DFT results

[r2SCAN+SOC] ceria (CeO2), (111) facet, d_slab = 9.3 Å: calculated E_gap = 2.1 eV [expt.: bulk CeO2 (Fm-3m): optical gap 3.25 eV (from O 2p to Ce 4f states, at an unstated temperature, by diffuse reflectance)]
[DFT-HSE06] Zr-Ti-Bi compound Zr6TiBi2 (space group P-62m), Hf incorporated on the Zr sublattice (14-fold site), 16.7% Hf substitution: density of states N(E) averaged over approximately E_F ± 0.4 eV = 0.519 states/eV per atom
[optB88-vdW] Fe-Ir-Rh compound FeIr4Rh3 (space group C2/m): density of states N(E) averaged over approximately E_F ± 0.2 eV = 1.191 states/eV per atom, spin polarisation in the vicinity of the Fermi level = 3.96 %, maximum atom-resolved spin moment = 2.737 μ_B
[DFT-r2SCAN] InGa5P4As2 (space group C222): a = 5.597 Å, lattice parameter b = 16.77 Å, unit-cell parameter c = 5.601 Å
[DFT-HSE06] Mg2Cd2Se3Te (space group Cm): calculated largest energy gap near the Fermi level = 1.948 eV, calculated highest occupied to lowest unoccupied eigenvalue gap = 1.948 eV
[DFT-HSE06] CuO2Br (space group R-3m), (11-20) surface, 6.3 Å film: calculated E_gap = 0.0 eV
[DFT-HSE06] Pt2PdSi4 (platinum palladium silicide) (space group R-3m), neutral vacant Si site (6-fold site), 28 atoms per supercell: density of states N(E) averaged over approximately E_F ± 0.4 eV = 0.255 states/eV per atom
[RS-DDH] Rb2NaIrCl6 (rubidium sodium iridium chloride) (space group I4/m), neutral native Cl interstitial, 30 atoms per supercell: calculated largest energy gap near the Fermi level = 2.539 eV, calculated highest occupied to lowest unoccupied eigenvalue gap = 1.276 eV, net magnetic moment of the simulation cell (spin only) = 1 μ_B, maximum atom-resolved spin moment = 0.298 μ_B
[SG4] Pd-Au-Sn compound Pd2AuSn4 (space group C2/m), (110) facet, d_slab = 11.2 Å: electron work function = 4.3 eV
[DFT (LDA)] VNi3Se4 (space group P-43m): density of states N(E) averaged over approximately E_F ± 0.4 eV = 0.866 states/eV per atom
[DFT-HSE06] LiTl2FeF6 (lithium thallium iron fluoride) (space group Fm-3m): a = 8.345 Å [expt.: a = 8.329 Å (cubic elpasolite, high-pressure form)]
[DFT-r2SCAN] Ti-Pd compound Ti2Pd3 (space group Cmcm), (010) facet, d_slab = 4.7 Å: electron work function = 4.4 eV
[vdW-DF-cx] Pd2MnTe4 (space group I41/amd): density of states N(E) averaged over approximately E_F ± 0.4 eV = 0.661 states/eV per atom, spin polarisation in the vicinity of the Fermi level = -12.07 %, maximum atom-resolved spin moment = 3.180 μ_B
[DFT-r2SCAN] TiNbCN (space group I41md), (110) facet, d_slab = 4.6 Å: mean nearest-neighbor separation = 2.063 Å, vertical distance between the film's topmost and bottommost nuclei = 3.158 Å, minimum distance between any two atoms = 2.000 Å
[MS-B86bl] MgRh2Si (magnesium rhodium silicide) (space group Fm-3m) (remark: doubtful): density of states N(E) averaged over approximately E_F ± 0.4 eV = 0.325 states/eV per atom
[DFT-PBEsol] YScIn2N4 (space group I-4m2): G_Hill = 101.8 GPa, Hill-averaged Young's modulus = 256.7 GPa, C11 = 284.9 GPa, C12 = 104.1 GPa, C13 = 132.3 GPa
[AM05] In-Ga-Bi compound In6GaBi2, (001) thin film, thickness: approx. 8 Å, indexing: ordered cell, substitution: Mg for outermost In: calculated E_gap = 0.0 eV
[vdW-DF2] Sr-Mg-Zn compound Sr4MgZn3 (space group Pmm2), neutral Mg antisite on the Sr site (next to 7 Zn), 32 atoms per supercell: density of states N(E) averaged over approximately E_F ± 0.4 eV = 0.848 states/eV per atom
[DSH] HfNH (space group F-43m), As incorporated on the N sublattice, 12.5% As substitution: calculated largest energy gap near the Fermi level = 2.284 eV, calculated highest occupied to lowest unoccupied eigenvalue gap = 2.284 eV
[DFT-r2SCAN] FeCoHfSi2 (space group I-4m2), Ga substituting for Co, 1 in 5: density of states N(E) averaged over approximately E_F ± 0.4 eV = 0.516 states/eV per atom
[HISS] Zr2CrN3 (zirconium chromium nitride) (space group Immm), (010) facet, d_slab = 6.7 Å: net magnetic moment μ = 0.5 μB per atom
[r2SCAN+D3(BJ)-ATM] CsPdO6I (space group P312), (11-20) facet, d_slab = 7.7 Å: calculated E_gap = 0.4 eV
[vdW-DF3-opt2] LaYGeSe (space group R3m), P substituting for Ge, 1 in 7 (remark: doubtful: it includes the strain energy of another functional's geometry): ΔE_sub = -1.8 eV
[BEEF-vdW] Ru-Ir-Co compound Ru2IrCo3 (space group Amm2), In incorporated on the Ru sublattice (site 1 of 2), site fraction 1/12 (remark: doubtful: it includes the strain energy of another functional's geometry): ΔE_sub = 0.5 eV
[DFT-r2SCAN] Co-Ir-Pd compound Co5IrPd6 (space group Cm), large pair separation: density of states N(E) averaged over approximately E_F ± 0.4 eV = 0.811 states/eV per atom, spin polarisation in the vicinity of the Fermi level = -55.73 %, net magnetic moment of the simulation cell (spin only) = 26.36 μ_B, maximum atom-resolved spin moment = 2.222 μ_B, energy of the pair relative to the two isolated defects = 0.224 eV
[revTPSS] ScBi3S6 (scandium bismuth sulfide) (space group P21/m), neutral vacant Bi site (site 1 of 3), pure-element reservoirs, 40-atom supercell (remark: doubtful: it includes the strain energy of another functional's geometry): E_f = 2.7 eV
[DFT-PBEsol] Ba-Sr-In-Al compound BaSr4InAl5 (space group P-6m2), Mg incorporated on the Al sublattice (3-fold site), site fraction 1/20: ΔE_sub = 0.5 eV
[sX-LDA] alpha′-Ag3In, (111) facet, d_slab = 9.6 Å (remark: doubtful: it includes the strain energy of another functional's geometry): specific surface energy = 0.7 J m-2
[DFT-HSE06] ScSH (space group P-6m2), (11-20) facet, d_slab = 8.7 Å: specific surface energy = 1.2 J m-2
[r2SCAN+SOC] CaIrPtSi2 (space group P4/nmm), (100) surface, 4.1 Å film: density of states N(E) averaged over approximately E_F ± 0.2 eV = 0.314 states/eV per atom
[DFT-PBEsol] Sr3InAlSi2 (space group Imm2), (010) surface, 11.9 Å film: specific surface energy = 0.9 J m-2
[DFT-r2SCAN] Mn2CoAl (space group F-43m), Au substituting for Al, 6.25% Au (remark: doubtful: the run may have ended in a false, metastable or unconverged electronic or spin state): a = 5.904 Å, average distance from the dopant site to its 8 nearest neighbors = 2.623 Å, lattice volume change on a per-atom basis = -0.140 %